Computed values

Task: estimate the DFT-PBEsol result for Ti$_{3}$Nb$_{2}$N$_{5}$ in R$\bar{3}$m, no. 166 ((10$\bar{1}$0) plane strained biaxially by -0.8%).
Answer: atomic volume 9.7 Å³ per atom

Task: estimate the DFT-r2SCAN result for Mo$_{2}$S$_{3}$Te in P3m1, no. 156 (remark: doubtful: it includes the strain energy of another functional's geometry).
Answer: ΔE$_{f}$ -0.76 eV atom⁻¹

Task: estimate the rev-vdW-DF2 result for TaSn2ReS8 in P2/m.
Answer: D(E) averaged from about 0.4 eV below to about 0.4 eV above E$_{F}$ 0.519 states/eV per atom

Q: What does DFT-PBE give for NaAlSi in P4/nmm, no. 129 ((110) plane strained biaxially by +0.5%)?
A: The a is 4.136 Å, the c is 7.385 Å, the ρ is 2.052 g/cm^3, the average nearest-neighbor distance ⟨d$_{NN}$⟩ is 2.761 Å, the distance from silicon to the closest atom in its first coordination shell is 2.577 Å and the longest center-to-vertex distance in the Si coordination polyhedron is 2.577 Å.
When unstrained NaAlSi (P4/nmm) is measured, a = 4.135, c = 7.379 Å (diffraction).

Task: estimate the DFT-PBE result for VWC in P3m1, no. 156.
Answer: ΔE$_{f}$ -0.33 eV atom⁻¹

Task: estimate the MACE-MPA-0 (machine-learned potential) result for ZnOsAs$_{2}$ in R3m, no. 160 (remark: without LO-TO splitting).
Answer: top zone-centre optical mode 232 cm⁻¹

Q: What does DFT-PBEsol give for BaCaW$_{2}$O$_{8}$ in I$\bar{4}$, no. 82?
A: The computed direct gap E$_{g}$,dir is 4.186 eV.

Task: estimate the DFT (LDA) result for a 2D sheet of HfZr$_{2}$S$_{6}$ (+0.75% in-plane uniaxial strain perpendicular to the shortest lattice vector).
Answer: IP 6.52 eV

Task: estimate the DFT-PBE result for Ba$_{2}$ScBiO$_{6}$ in P4/mmm, no. 123.
Answer: atomic volume 15.5 Å³ per atom

Task: estimate the DFT-PBEsol result for CdZn3O4 in Amm2.
Answer: ΔE$_{f}$ -1.33 eV atom⁻¹

Q: What does DFT-PBEsol give for MgHg$_{3}$Zn$_{4}$S$_{8}$ in Pm, no. 6 (+0.75% [100] uniaxial strain)?
A: The electron effective mass m* is 0.11 mₑ.

Task: estimate the DFT-PBE result for TaP in I41md (-4.5% uniaxial strain along [100]).
Answer: ΔE vs. the undeformed cell 28.16 meV atom⁻¹ and uniaxial stress (tension positive) -13.12 GPa

Task: estimate the DFT-PBE result for Sn$_{2}$Si$_{3}$C$_{2}$Ge$_{3}$ in R3m, no. 160.
Answer: ΔE$_{f}$ 0.52 eV atom⁻¹

Task: estimate the PET-OMAD-S (machine-learned potential) result for TiNiGeSi in Pmn2$_{1}$, no. 31 (under +6.75% shear between [001] and [100]).
Answer: ΔE vs. the undeformed cell 7.845 meV atom⁻¹ and shearing stress (τ) 2.881 GPa

Q: What does DFT-PBEsol give for Mo$_{6}$Cu$_{7}$ in R$\bar{3}$m, no. 166 ((0001) plane strained biaxially by +2%)?
A: The a is 4.869 Å, the c is 25.35 Å, the ρ is 9.765 g/cm^3, the average nearest-neighbor distance ⟨d$_{NN}$⟩ is 2.464 Å, the distance from molybdenum to the closest atom in its first coordination shell is 2.355 Å and the longest center-to-vertex distance in the Mo coordination polyhedron is 3.054 Å.

Q: What does DFT (LDA) give for Cu$_{2}$OSe in P3m1, no. 156?
A: The atomic volume is 14.2 Å³ per atom.